DFT results

KLiS (P4/nmm) by GW (G₀W₀@LDA) -> computed energy band gap 5.0 eV
LaMo<sub>2</sub>Si<sub>2</sub>C (P4/mmm), +2.4% uniaxial strain along [110] by vdW-DF3-opt2 -> density of states within about 0.2 eV of the Fermi energy 0.472 states/eV per atom, E<sub>strained</sub> − E<sub>unstrained</sub> 6.850 meV per atom, applied uniaxial stress (σ > 0 for tension) 5.596 GPa
Ni<sub>2</sub>Cu<sub>3</sub> (C2/m) by DFT-PBEsol -> density of states within about 0.2 eV of the Fermi energy 0.782 states/eV per atom, Hill-averaged shear modulus G<sub>H</sub> 75.65 GPa, polycrystalline Young's modulus (Hill) 200.9 GPa, directionally averaged bare plasma frequency 4.704 eV, product of resistivity and electron mean free path, averaged over directions 9.948 10⁻¹⁶ Ω m², Voigt-Reuss-Hill Poisson ratio ν<sub>VRH</sub> 0.328
AgCuZnSiSe<sub>4</sub> (I-4) by DFT-HSE06 -> computed energy band gap 1.9 eV
Nb<sub>2</sub>Pd<sub>3</sub>Pt<sub>3</sub> (C222) by DFT-HSE06 -> longitudinal wave velocity of the polycrystalline aggregate 5.114 km s⁻¹, speed of sound (shear waves, polycrystal) 2.637 km s⁻¹, elastic Debye temperature θ<sub>D</sub> 354.1 K
Y<sub>3</sub>GaAlN<sub>5</sub> (I4mm) by DFT-HSE06 -> atomic volume 13 Å3/atom
K3NbS4 (I-43m) by AM05 -> harmonic mean of the directional hole effective masses 1.322 m_0
CuAu<sub>2</sub>Zn<sub>3</sub> (P4/mmm) by DFT (LDA) -> density of states within about 0.2 eV of the Fermi energy 0.240 states/eV per atom
ScSbS<sub>2</sub>F<sub>2</sub> (Pmn2<sub>1</sub>) by HSE06+D3(BJ) -> computed smallest valence-to-conduction band gap at the same k-point 3.615 eV, harmonic mean of the directional hole effective masses 0.912 m_0, Hill-averaged shear modulus G<sub>H</sub> 13.82 GPa, polycrystalline Young's modulus (Hill) 35.35 GPa, Voigt-Reuss-Hill Poisson ratio ν<sub>VRH</sub> 0.279, longitudinal wave velocity of the polycrystalline aggregate 3.458 km s⁻¹
K<sub>2</sub>ThCu<sub>2</sub>S<sub>4</sub> (C2/m), +1.5% biaxial strain in the (100) plane by DFT-PBEsol -> atomic volume 23 Å3/atom
PdGeSe<sub>4</sub> (P2/m) by PBEsol+DMFT -> computed energy band gap 0.0 eV
LT-TiPtGe, at 3 GPa by DFT (LDA) -> atomic volume 17 Å3/atom
PbZnTe<sub>2</sub> (P-4m2), on the lattice of HgZnTe2 by DFT-PBEsol -> softest optical mode frequency at q = 0 (negative if unstable) -47.76 cm^-1
delta′-Ti2N (I41/amd), -3% biaxial strain in the (100) plane, other dimensions held by GFN1-xTB (tight binding) -> softest optical mode frequency at q = 0 (negative if unstable) 213.7 cm^-1
AgHgBi2As2 (Pm) by AM05 -> computed energy band gap 0.0 eV
Al3NAs2 (I-4m2), +1.5% biaxial strain in the (001) plane by DFT-HSE06 -> computed smallest valence-to-conduction band gap at the same k-point 1.214 eV
MnRhPtIn (F-43m) by DFT-HSE06 -> atomic volume 16 Å3/atom
Cd4SeTe3 (Cmmm) by GAM -> ΔE<sub>f</sub> -0.2 eV per atom
Ti3PdAg2 (P4/mmm) by DFT-r2SCAN -> crystallographic density D<sub>x</sub> 7.797 g cm⁻³, average distance from each atom to its closest neighbor 2.813 Å, lattice parameter along the a axis 2.852 Å, unit cell dimension c 12.20 Å, mean distance between the Ti site and its first-shell neighbors 2.973 Å
MoCu<sub>2</sub>Al (P4/mmm) by DFT-PBEsol -> room-temperature resistivity 20 micro-ohm cm
Sr<sub>4</sub>SbAs (Cmcm) by PET-OMAD-S (machine-learned potential) -> ΔE<sub>f</sub> -0.9 eV per atom
nickel tungsten oxide (NiWO<sub>4</sub>) (P2/c) by DFT-PBEsol (remark: not the ground state; without LO-TO splitting) -> highest-frequency Γ mode without LO–TO splitting 829 cm^-1; vs experiment: highest zone-centre phonon = 887 cm⁻¹ (powder, Raman scattering)
B1 lead monosulfide by DD-RSH-CAM -> computed energy band gap 0.8 eV; vs experiment: band gap = 0.4 eV (galena)
Pb<sub>2</sub>S<sub>3</sub> (R-3m) by r2SCAN+rVV10 -> crystallographic density D<sub>x</sub> 6.943 g cm⁻³, average distance from each atom to its closest neighbor 2.762 Å, lattice parameter along the a axis 4.022 Å, unit cell dimension c 26.15 Å, average distance from the Pb site to its 6 nearest neighbors 2.828 Å